Simulation summary

DFT (r2SCAN) run on magnesium dimolybdate in P2₁/c, calculated at 300 K finished: median mean free path (MFP) of heat-conducting phonons = 5.1 nm, median heat-carrier lifetime = 2.9 ps
r2SCAN + spin-orbit coupling run on Ag₂MnGaS₄ in I-4 finished: magnetic anisotropy constant K = -0.092 MJ/m³, magnetocrystalline energy = -0.10 meV per magnetic atom
DFT (r2SCAN) run on Y₄Al₂S in C2/m finished: EFG V_zz (Al) = 1.94 ×10²¹ V/m², asymmetry parameter of the electric field gradient at Al = 0.51, magnitude of C_Q(Al) = 6.88 MHz, highest Al NQR frequency = 1.97 MHz, EFG V_zz (S) = -0.87 ×10²¹ V/m², asymmetry parameter of the electric field gradient at S = 0.06
DFT (r2SCAN) run on CaHgPb in P63/mmc finished: EFG V_zz (Hg) = 22.7 ×10²¹ V/m², asymmetry parameter of the electric field gradient at Hg = 0.00
DFT (r2SCAN) run on Ti₂Fe₃Sb₂ in R3m finished: d ln M/d ln V = 6.58
r2SCAN + spin-orbit coupling run on NbVSe₄ in P-6m2 finished: V orbital moment for magnetization along the c axis = -0.012 μB, Nb orbital moment for magnetization along the a axis = 0.006 μB, V orbital moment for magnetization along the a axis = 0.001 μB
DFT (r2SCAN) run on CrMnIr₂ in P4/mmm finished: EFG V_zz (Mn) = -0.40 ×10²¹ V/m²
PBE+D3 run on rock-salt lithium iodide (remark: without LO-TO splitting) finished: highest optical phonon frequency at Γ = 166 cm-1 [experiment: LiI (Fm-3m): highest zone-centre phonon = 144 cm⁻¹ (film, far-infrared transmission)]
r2SCAN+rVV10 run on CuAuIn₂Se₄ in I-42m, 197Au Mössbauer spectrum finished: QS(Au) = 0.14 mm/s, EFG V_zz (Au) = 1.29 ×10²¹ V/m², asymmetry parameter of the electric field gradient at Au = 0.00
DFT (r2SCAN) run on MgIn₅Sn in P4/mmm finished: E_above_hull = 77 meV atom⁻¹
r2SCAN+rVV10 with HSE06 band edges run on Fm-3m lead selenide (100) on Pmc2₁ ScAlN₂(010) [wurtzite (10-10)] (remark: this method missed its lab check) finished: CBO (PbSe relative to ScAlN₂) = -2.81 eV
DFT (r2SCAN) run on Bi₇O₄(PO₄)₄ in P-1 finished: average net Bader charge per Bi atom = 1.98 e, average net Bader charge per P atom = 3.86 e, average net Bader charge per O atom = -1.46 e
r2SCAN with HSE06 band edges run on CsK₂Ho(PO₄)₂ in P-3m1, Mg_Ho defect, defect formation energy minimized over growth conditions (remark: further charges may be stable) finished: defect formation energy with E_F halfway between the VBM and CBM = -0.73 eV
r2SCAN + spin-orbit coupling run on NaTl3Mn2Cl8 in P-3m1 finished: magnetic anisotropy constant K = 0.0063 MJ/m³, magnetocrystalline energy = 0.0078 meV per magnetic atom
r2SCAN with HSE06 band edges run on yttrium pyrosilicate in P2₁/m, N_O defect, Wyckoff 2e, fractional coordinates (0.99, 0.25, 0.34), defect formation energy minimized over allowed chemical potentials finished: defect formation energy with E_F halfway between the VBM and CBM = 1.22 eV
DFT (r2SCAN) run on LuCo₃ in R-3m finished: bulk resistivity times mean free path along the axis where the product is largest = 17.6 ×10⁻¹⁶ Ω m², charge-current spin polarization P_j = 54 %
r2SCAN with HSE06 band edges run on Li₂MgBr₄ in Cmmm, Mgᵢ defect, defect formation energy minimized over growth conditions finished: ΔE_f(q = 0) with the Fermi energy at the VBM = 3.60 eV
r2SCAN with HSE06 band edges run on Lu on β-Ga2O3(-201) (remark: this method failed its lab check) finished: φ_Bn = -0.09 eV, φ_Bp = 4.28 eV
r2SCAN+rVV10 with HSE06 band edges run on titanium nitride (001)/lead(II) oxide (001) (litharge type) finished: φ_Bn = 0.10 eV
DFT (r2SCAN) run on 27R-silicon carbide finished: ordinary refractive index = 2.561, refractive index for polarisation parallel to the c-axis = 2.607 [experiment: SiC (6H, P63mc): refractive index = 2.68 (at 620 nm, along c, 293 K); SiC (carborundum): refractive index = 2.654 (at 589 nm, in the basal plane)]
DFT (r2SCAN) run on Mn₂FeSn₃ in Cmmm finished: Mn-projected spin moment magnitude from a calculation with spin-orbit coupling = 3.32 μB, Fe-projected spin moment magnitude from a calculation with spin-orbit coupling = 2.54 μB
r2SCAN+rVV10 run on Hg₃Al₂Se₆ in R3 finished: EFG V_zz (Hg) = -18.9 ×10²¹ V/m², asymmetry parameter of the electric field gradient at Hg = 0.46, magnitude of C_Q(Hg) = 177 MHz, highest Hg NQR frequency = 91.4 MHz
DFT (r2SCAN) run on Ba₁₂Pt₂Ag₅ in C2/m finished: EFG V_zz (Pt) = 3.97 ×10²¹ V/m², asymmetry parameter of the electric field gradient at Pt = 0.05
DFT (r2SCAN) run on triiron aluminide in I4/mmm finished: elastic anisotropy index Aᵁ = 4.7
DFT (r2SCAN) run on CaZrSi₂O₇ in C2 finished: root-mean-square displacement of Ca along one axis at 0 K = 0.052 Å, root-mean-square displacement of Zr along one axis at 0 K = 0.033 Å, root-mean-square displacement of Si along one axis at 0 K = 0.040 Å, root-mean-square displacement of O along one axis at 0 K = 0.057 Å
DFT (r2SCAN) run on La₁₂Co₅Bi in Immm finished: magnetic Curie temperature = 122 K, energy width of the spin-wave spectrum = 386 meV
DFT (r2SCAN) run on germania in Ama2 finished: root-mean-square displacement of Ge along one axis at 0 K = 0.039 Å, root-mean-square displacement of O along one axis at 0 K = 0.064 Å
DFT (r2SCAN) run on RaOsO₃ in P6₃/mmc, 189Os Mössbauer spectrum finished: eQV_zz(Os) = 11.33 mm/s, EFG V_zz (Os) = 15.9 ×10²¹ V/m², asymmetry parameter of the electric field gradient at Os = 0.00
hybrid DFT (HSE06) run on MgB₂C₂ in Cmce, N_C defect, atomic position 8e: 0.25, 0.43, 0.25 finished: (+1/0) CTL above the VBM = 1.84 eV
r2SCAN+rVV10 with HSE06 band edges run on P6₃/mmc hafnium(0001) on a P4/nmm lead chlorofluoride (001) substrate (remark: this method failed a lab check: a barrier's change between two metals on one substrate) finished: φ_Bn = 1.01 eV
r2SCAN+U+rVV10 run on manganese(IV) sulfate in P-1 finished: density of states effective mass of holes = 9.2 mₑ, N_v at 300 K = 7e+20 cm⁻³, E(VB) − E(VB−1) in the spin channel of the valence-band maximum = 0.00 eV
r2SCAN with HSE06 band edges run on SrWON₂ in P1, Sr_W defect, 1a site (0.64, 0.62, 0.11), in equilibrium with the host's decomposition products finished: ΔE_f(q = -4) with the Fermi energy at the VBM = 10.31 eV